Calculated properties

When a Na_{Cu} center in anti-ReO3 Cu₃N (site fraction 1/24) is calculated with r2SCAN, the substitution energy is -0.22 eV.

We ran PBEsol on a (101̄0)-oriented surface of cerium bromide (CeBr₃) in #176 (13.8-Å-thick slab) and found that its electron affinity χ is 4.94 eV.

We ran HSE06 on Cu substituting for Si in SiO2 in P6322 (1 in 12) and found that its substitution energy is 11.73 eV.

When CaBiS₂Cl in #12 is calculated with BEEF-vdW, the effective mass of electrons is 0.41 m_e.

When a (100)-oriented surface of calcium zinc platinum germanide (CaZnPtGe₂) in #119 (6.2-Å-thick slab) is calculated with r2SCAN+SOC, the γ_surf is 1.04 J m⁻².

When a P_{Se} center (next to 3 Cu and 1 Ge) in orthorhombic Cu₂GeSe₃ (site fraction 1/15) is calculated with r2SCAN, the density of states N(E) averaged over approximately E_F ± 0.4 eV is 0.226 states/eV per atom.

When a freestanding sheet of HfZr₂S₃Se₃ in #146 (3 monolayers) is calculated with rVV10, the effective mass of electrons is 0.47 m_e.

We ran PBEsol on SrAs₂Se₂S₂ in #1 and found that its compression modulus is 21 GPa.

We ran CAM-B3LYP on ilmenite-type CaSnO₃ and found that its calculated largest spacing between adjacent energy levels near the Fermi level is 7.894 eV and its calculated E_gap (HOMO-LUMO) is 7.894 eV. In the lab, it shows a band gap of 4.4 eV (powder, optical absorption).

When Bi substituting for Pb in pyrite-type PbO2 in Pa-3 (1 in 16) is calculated with r2SCAN, the calculated E_gap (HOMO-LUMO) is 0.000 eV.

We ran PBEsol on the Mg-Y-Hg-Tl compound MgYHgTl in #216 and found that its calculated E_gap (HOMO-LUMO) is 0.000 eV.

When a (101̄1)-oriented surface of scandium sulfide (Sc₄S) in #166 (11.7-Å-thick slab) is calculated with PBEsol, the γ_surf is 1.19 J m⁻².

When a Pt_{Ir} center in copper iridium sulfide (CuIrS₂) in #11 (site fraction 1/8) is calculated with r2SCAN, the cell length a is 6.197 Å, the b lattice parameter is 3.586 Å, the c-axis lattice parameter is 6.943 Å, the mean distance between the dopant and its 6 nearest neighbours is 2.428 Å and the volume change per atom is 0.238 %.

When the (0001) surface of Rh3Al4 in R-3m (13.4 Å film) is calculated with SCAN+rVV10, the work function Φ is 4.61 eV.

When a neutral Va_{Rh} center (5-fold site) in rhodium germanide (Rh₅Ge₇) in #107 (36-atom host supercell) is calculated with optB88-vdW (remark: doubtful: the average over energy may be far from the value at the Fermi level itself, and can even change the other way), the density of states N(E) averaged over approximately E_F ± 0.4 eV is 0.451 states/eV per atom.

When a (110)-oriented surface of copper arsenide (Cu₄As) in #87 (4.1-Å-thick slab) is calculated with HSE06, the density of states N(E) averaged over approximately E_F ± 0.2 eV is 0.358 states/eV per atom.